Computed values

## AlGa2PSb2 (I-4m2)
r2SCAN meta-GGA results
calculated bandgap: 0.8 eV

## Ba4N2HI (R-3m), [0001] axis strained by +2.25%, remaining dimensions unchanged
HSE06 hybrid DFT results
calculated direct band gap: 2.136 eV

## AlB2As2Sb (Imm2)
r2SCAN meta-GGA results
mass density: 4.917 g/cm^3
mean distance to the closest neighbouring atom: 2.186 Å
length of lattice vector a: 3.624 Å
lattice parameter b: 11.29 Å
cell length c: 5.287 Å
Al-site bond length averaged over the 4 nearest neighbours: 2.509 Å

## CsKAg2Te2 (P-3m1)
r2SCAN meta-GGA results
harmonic mean of the directional hole effective masses: 0.187 m0

## CaCoSn (P4/nmm)
HISS results
volume: 24 Å³ per atom

## MgScSi2 (P4/mmm), at the lattice parameters of MgScGe2
MS-B86bl results
average DOS within approximately ±0.2 eV of the Fermi level: 0.472 states/eV per atom

## Mg3HgSe4 (P-43m), +2.4% biaxial strain in the (111) plane, other dimensions held
DFT (PBEsol) results
E_strain: 10.10 meV per atom
average in-plane stress (tensile positive): 2.430 GPa

## Cs3KS2 (P-4m2)
r2SCAN-L results
electron effective mass: 0.38 m0

## rutile tin dioxide, +1.5% (100) biaxial strain
HSE06 hybrid DFT results
calculated direct band gap: 2.744 eV
E_strain: 5.036 meV per atom
average in-plane stress (tensile positive): 4.449 GPa
experimental value: unstrained SnO2 (P42/mnm): band gap = 3.5 eV (approximate)

## WTiSi2 (P4mm), at the lattice parameters of WMoSi2
DFT (PBEsol) results
product of resistivity and electron mean free path in the ab plane: 8.452 10⁻¹⁶ Ω m²
(ρλ)_c: 22.40 10⁻¹⁶ Ω m²

## Ge2ClF5 (I4mm)
G0W0+BSE results
lowest direct exciton binding energy: 1.662 eV
spectral position of the lowest-energy bright exciton: 4.957 eV
real part of the complex refractive index at 589 nm with excitonic effects: 1.730

## Sc2Pd2Zn (Immm), on the lattice of Sc2Ni2Zn
HISS results
calculated bandgap: 0.0 eV

## CaZn4O5 (C2/m)
MACE-MPA-0 (machine-learned potential) results
volume: 11 Å³ per atom

## NiSn (P63/mmc), +1.5% uniaxial strain along [0001]
WC results
remark: without LO-TO splitting
ω_max(Γ): 274 cm^-1

## SrZnPd4 (Cmmm)
HSE06 hybrid DFT results
E_f: -0.7 eV per atom

## ordered Sn0.4Si0.4Ge0.2 (R3m), uniaxial [0001] strain of -0.8%
r2SCAN meta-GGA results
length of lattice vector a: 4.209 Å
cell length c: 51.17 Å
mass density: 4.649 g/cm^3
mean distance to the closest neighbouring atom: 2.500 Å
smallest first-neighbour distance of germanium: 2.382 Å
largest Ge–ligand distance in the first coordination shell: 2.603 Å

## LaAuZn2Ge (Imm2)
optB88-vdW results
average DOS within approximately ±0.2 eV of the Fermi level: 0.351 states/eV per atom

## NaTaSe2 (P-6m2)
HSE06 hybrid DFT results
remark: doubtful: it includes the strain energy of another functional's geometry
E_f: -1.1 eV per atom

## WPtRu (P4/nmm)
PET-OMat-S (machine-learned potential) results
remark: without LO-TO splitting
ω_max(Γ): 250 cm^-1

## AuIn3P2Se2 (P-4m2)
DFT (PBEsol) results
remark: without LO-TO splitting
ω_max(Γ): 313 cm^-1

## CdLuNO (Pmma)
r2SCAN meta-GGA results
mass density: 8.640 g/cm^3
mean distance to the closest neighbouring atom: 2.187 Å
length of lattice vector a: 4.834 Å
lattice parameter b: 4.005 Å
cell length c: 6.301 Å
Cd-site bond length averaged over the 5 nearest neighbours: 2.313 Å

## Ca2PdNiZn (Imm2), ε_biax = +3% in the (001) plane, all other strains zero
r2SCAN meta-GGA results
wavenumber of the lowest-lying optical phonon at the Brillouin zone centre (negative if imaginary): 97.65 cm^-1

## Sc3Te2Se (P-3m1), uniaxial [0001] strain of -3%
MACE-MPA-0 (machine-learned potential) results
remark: without LO-TO splitting
ω_max(Γ): 199 cm^-1

## MgZrIrAl (F-43m)
evGW0@r2SCAN results
calculated bandgap: 1.5 eV

## D03 trimanganese silicide
MN15-L results
average DOS within approximately ±0.2 eV of the Fermi level: 0.859 states/eV per atom
mean carrier speed at the Fermi energy: 3.184 10⁵ m/s
spin polarisation near the Fermi level: -33.32 %
maximum local spin moment: 3.023 Bohr magnetons
experimental value: ordered moment = 0.19 μB (single crystal, for Mn, single-crystal neutron diffraction)

## ZnSiN2 (R-3m), +0.5% uniaxial strain along [0001]
HSE06 hybrid DFT results
calculated direct band gap: 4.314 eV

## Ti6ZnSb2 (P-62m)
HISS+SOC results
average DOS within approximately ±0.2 eV of the Fermi level: 0.540 states/eV per atom

## MgHgS2 (P3m1), +0.75% uniaxial strain along [1-100]
DFT (PBEsol) results
E_strain: 0.197 meV per atom
axial stress under uniaxial loading (tensile positive): 0.353 GPa

## Ir5Cu (P4/mmm)
DFT (PBEsol) results
wavenumber of the lowest-lying optical phonon at the Brillouin zone centre (negative if imaginary): 74.12 cm^-1
basal-plane resistivity due to electron-phonon scattering at room temperature: 7.150 μΩ·cm
phonon contribution to the c-axis resistivity at room temperature: 10.32 μΩ·cm
electron-phonon mass enhancement parameter λ: 0.349
mean free path of electrons at room temperature: 7.435 nm

## YFI2 (P63/mmc), +3% biaxial strain in the (11-20) plane, other dimensions held
rVV10 results
E_strain: 9.519 meV per atom
average in-plane stress (tensile positive): 1.592 GPa

## Ba2CaZnO4 (Cmmm)
MACE-MPA-0 (machine-learned potential) results
Γ-point frequency of the computational cell's topmost phonon branch: 441.0 cm^-1

## HfAuAl (P-62m)
DFT (PBEsol) results
E_f: -0.6 eV per atom